DFT results

compound & space group & system & functional & theoretical band gap [eV] & observed \\
\hline
LaVO3 & Pm-3m & at 2 GPa & GGA-PBEsol & 0.00 & LaVO3 (perovskite, Pnma) at ambient pressure: optical gap = 1.0 eV (approximate value) \\
ZrTe2I2 & - & 2D form, at the lattice parameters of ThTe2I2 & BLYP & 0.92 & - \\
Li2MgZrO4 & I-4m2 & +1.6% uniaxial strain along [001] & PBE0 & 5.46 & - \\
inverse perovskite La3InN & - & +1.2% (001) biaxial strain & GGA-PBEsol & 0.00 & - \\
HfTiS2Se2 & - & 2D form, +0.5% uniaxial strain along the shortest lattice vector & r²SCAN & 0.43 & - \\
SnO2 & P6222 & at 4 GPa & MS2 & 2.49 & SnO2 (P42/mnm) at ambient pressure: band gap = 3.6 eV (300 K, optical) \\
H2TeO3 & P1 & at p = 5 GPa & r2SCANh & 4.24 & - \\
WSiC2 & P3m1 & -1.5% uniaxial strain along [11-20] & GGA-PBEsol & 0.00 & - \\